First-principles data

CsCl-type ZnLa (space group Pm-3m) by PBE → bulk modulus 47 GPa
Ti2Nb3Si3 (space group P63/mcm) by PET-OMAD-S (machine-learned potential) → bulk modulus 157 GPa
Ga2PtFeLa (space group I-4m2) by MACE-MPA-0 (machine-learned potential) → bulk modulus 79 GPa
Sn2PbSi (space group Pmm2) by PET-OMat-S (machine-learned potential) → bulk modulus 38 GPa
MoW2Si6 (space group C222) by PBEsol → bulk modulus 231 GPa
B2 FeCo (space group Pm-3m) by MEAM (force field) → bulk modulus 215 GPa [experimental value: bulk modulus 188 GPa (300 K)]
Sc2BiF9 (space group Cmmm) by PBEsol → bulk modulus 84 GPa
Sn2K (space group Fd-3m) by PBEsol → bulk modulus 29 GPa
GaN (space group P63/mmc), at 10 GPa by LDA → bulk modulus 232 GPa [experimental value: GaN (hexagonal, P63mc) at ambient pressure: bulk modulus 210 GPa (Voigt average of measured single-crystal stiffnesses)]
InGa3As4 (space group P3m1) by GFN1-xTB (tight binding) → bulk modulus 60 GPa
MoTiN2 (space group P-3m1) by SevenNet-l3i5 (machine-learned potential) → bulk modulus 268 GPa
WTi3Si8 (space group Amm2) by PET-OMAD-S (machine-learned potential) → bulk modulus 146 GPa
Ba4Sb3 (space group I-43d) by SevenNet-0 (machine-learned potential) → bulk modulus 24 GPa
SrBiO2Cl (space group Cmcm) by PBEsol → bulk modulus 45 GPa
t-HfO2 by r2SCAN → bulk modulus 203 GPa [experimental value: HfO2 (PbCl2 type, Pnma): bulk modulus 340 GPa]
Ti2ZrHfS8 (space group Pm) by MACE-MPA-0 (machine-learned potential) → bulk modulus 73 GPa
C2Si (space group P3m1) by PBEsol → bulk modulus 249 GPa
AlInN2 (space group P3m1) by PBEsol → bulk modulus 162 GPa
K3Cl2I (space group P-6m2) by MACE-MPA-0 (machine-learned potential) → bulk modulus 17 GPa
NbAs (space group I41md) by AM05 → bulk modulus 177 GPa [experimental value: bulk modulus 180 GPa (tetragonal, high-pressure XRD)]
MnLa2N2Cl2 (space group I4/mmm) by MACE-MPA-0 (machine-learned potential) (remark: doubtful: it relaxed to a cell whose proportions differ from the given one's by over 8%) → bulk modulus 39 GPa
Be3ZnO4 (space group I-42m) by PBE → bulk modulus 185 GPa
hcp Ag (space group P63/mmc) by SevenNet-0 (machine-learned potential) → bulk modulus 91 GPa [experimental value: Ag (fcc, Fm-3m): bulk modulus 100.7 GPa]
TiRuBa2O6 (space group P4/mmm) by PBEsol → bulk modulus 186 GPa
cubic Laves phase Mn2Zr by PBEsol → bulk modulus 200 GPa [experimental value: Mn2Zr (P63/mmc): bulk modulus 150 GPa (powder, high-pressure X-ray diffraction)]
Ga8P2As3Sb3 (space group P3m1) by MACE-MPA-0 (machine-learned potential) → bulk modulus 57 GPa
PtGe4 (space group P4/nbm) by MACE-MPA-0 (machine-learned potential) → bulk modulus 80 GPa
ScInN2 (space group R-3m) by MACE-MPA-0 (machine-learned potential) → bulk modulus 158 GPa
Pb3Mg (space group Pm-3m) by PBE → bulk modulus 39 GPa
WTa2CN2 (space group Amm2) by PET-MAD-S 1.6 (machine-learned potential) → bulk modulus 307 GPa
SnInAu (space group Cm) by MACE-MPA-0 (machine-learned potential) → bulk modulus 61 GPa
Ga2InScO6 (space group R3) by MACE-MPA-0 (machine-learned potential) → bulk modulus 177 GPa